orthorhombic NiO<sub>4</sub>S (Cmcm, orthorhombic); rev-vdW-DF2; volume 10.7 Å³ per atom [experimental value: volume = 10.68 Å³/atom (diffraction)]
TmAu3 (Pmmn); B3LYP; volume 20.5 Å³ per atom [experimental value: volume = 18.83 Å³/atom (diffraction)]
ClK; BEEF-vdW; volume 33.3 Å³ per atom [experimental value: volume = 30.94 Å³/atom (diffraction)]
Ni3Ti-type Pd<sub>3</sub>Zr; B3LYP; volume 16.7 Å³ per atom [experimental value: volume = 15.74 Å³/atom (diffraction)]
Zr5Ge3 (P63/mcm); PET-OMat (a learned potential that was trained on PBE), at its own relaxed structure and not DFT's; volume 20.0 Å³ per atom
AlB2-type B<sub>2</sub>Mg; rev-vdW-DF2; volume 9.6 Å³ per atom [experimental value: volume = 9.68 Å³/atom (diffraction)]
rock-salt EuTe (Fm-3m, cubic); DFT-PBEsol; volume 32.6 Å³ per atom [experimental value: volume = 35.68 Å³/atom (diffraction)]
C15b Ni<sub>5</sub>Zr; HSEsol; volume 12.0 Å³ per atom
orthorhombic B<sub>4</sub>Mn<sub>3</sub> (Immm, orthorhombic); BLYP; volume 8.3 Å³ per atom [experimental value: volume = 8.24 Å³/atom (diffraction)]
rutile TiO2 (P42/mnm); AM05; volume 10.3 Å³ per atom [experimental value: volume = 10.41 Å³/atom (diffraction)]
scheelite-type INaO<sub>4</sub> (I4<sub>1</sub>/a, tetragonal); DFT-PBEsol; volume 14.0 Å³ per atom [experimental value: volume = 14.18 Å³/atom (diffraction)]
trigonal Bi<sub>2</sub>Mg<sub>3</sub>; OFR2; volume 27.1 Å³ per atom
monoclinic AlBr<sub>3</sub> (P2<sub>1</sub>/c, monoclinic); RPBE (remark: it relaxed far from the starting structure); volume 56.8 Å³ per atom [experimental value: volume = 34.16 Å³/atom (293 K, diffraction)]
GdAs (Fm-3m); vdW-DF3-opt2; volume 25.0 Å³ per atom [experimental value: volume = 25.08 Å³/atom (diffraction)]
LiClO4 (Pnma); r2SCANh; volume 11.7 Å³ per atom [experimental value: volume = 11.91 Å³/atom (173 K, diffraction)]
sulvanite Cu<sub>3</sub>NbSe<sub>4</sub>; r2SCAN-L; volume 22.9 Å³ per atom